First-principles data

Crystal & Symmetry & Case & Theory & Remark & Atomic volume [Å^3/atom] & lab value \\
\hline
As1 La4 Te7 & P-4m2 & - & PBEsol & - & 29.8 & - \\
Ga2 La1 Ni4 Y1 & P-6m2 & (0001) in-plane biaxial strain of +3.6% & HSE06 & - & 17.9 & - \\
Mg1 Po1 & F-43m & - & SCAN+rVV10 & - & 36.1 & - \\
BaIrPb & P4/nmm & at 4 GPa & PET-OMat-S (machine-learned potential) & - & 27.6 & - \\
Al4 Ni1 Rh1 Ti2 & Imm2 & - & SevenNet-0 (machine-learned potential) & doubtful: it relaxed to a cell whose proportions differ from the given one's by over 8% & 14.5 & - \\
Cr3Co3C & Fd-3m & - & PBE & - & 10.3 & - \\
Al3 Cu2 & I4/mmm & - & PBEsol & - & 13.8 & - \\
As1 Bi1 Te3 & C2/m & - & rVV10 & - & 33.2 & - \\
Al6 As3 Ga1 P4 & R3m & - & PBEsol & - & 21.5 & - \\
Y4Zn3Ga & R-3m & - & SevenNet-0 (machine-learned potential) & - & 23.0 & - \\
Co4 Fe2 Mn1 Pt2 & P3m1 & (0001) in-plane biaxial strain of +1% & PBEsol & - & 12.2 & - \\
Ga4 Mn2 Rh1 Ru5 & Cm & - & PBEsol & not the ground state & 13.1 & - \\
Hf1 Pb1 Se6 Sr2 & P4mm & - & optPBE-vdW & - & 31.7 & - \\
Al3 N9 O1 Si5 & Pbcm & - & r2SCAN & - & 10.2 & - \\
Al2 As6 Ga1 In3 & Cm & (001) in-plane biaxial strain of +2.4% & HSE06 & - & 26.2 & - \\
Al1 B2 & P6/mmm & +3% axial strain in the [11-20] direction & HSE12s & - & 8.6 & - \\
Nb3 Pt2 Ti3 & Pmm2 & - & r2SCAN & - & 16.6 & - \\
Co1 Ir2 Ni1 Y2 & C2/m & - & MACE-MPA-0 (machine-learned potential) & - & 16.9 & - \\
rock-salt NpSb & - & - & MACE-MPA-0 (machine-learned potential) & - & 30.2 & volume = 30.58 Å³/atom (diffraction) \\
Co4 Ni1 & Immm & (100) in-plane biaxial strain of +2% & PBEsol & - & 10.6 & - \\
Cu3Au-type TiPt3 & - & - & optB88-vdW & - & 15.4 & volume = 14.80 Å³/atom (diffraction) \\
Ag1 Cu2 & P63/mmc & - & PET-OMAD-S (machine-learned potential) & - & 13.4 & - \\
Mn6ZnGeN2 & P4/mmm & - & MACE-MPA-0 (machine-learned potential) & - & 11.1 & - \\
Na2SnBr4 & Cmmm & - & WC & - & 30.9 & - \\
Hf1 Mg3 Zr2 & I4/mmm & - & PBEsol & - & 21.0 & - \\
Ba1 Bi1 Na1 O6 Ti1 & F-43m & (001) in-plane biaxial strain of -0.5% & SevenNet-0+D3(BJ) (machine-learned potential) & - & 13.5 & - \\
USb2 & Pnma & - & r2SCAN & - & 28.0 & USb2 (P4/nmm): volume = 26.59 Å³/atom (diffraction) \\
Ba2 Bi1 H1 & P4/nmm & - & r2SCANh & - & 33.2 & - \\
Ir5 Ni3 & I-4m2 & (001) in-plane biaxial strain of -2.4% & CHGNet 0.3.0 (machine-learned potential) & - & 13.0 & - \\
Mn4Co2GaSi & P-4m2 & - & PBEsol & doubtful & 11.0 & - \\
NiAs-type BaO & - & P = 4 GPa & LDA & - & 18.4 & - \\
R-Nb2O5 & C2/m & - & r2SCAN & - & 14.0 & volume = 14.64 Å³/atom (diffraction) \\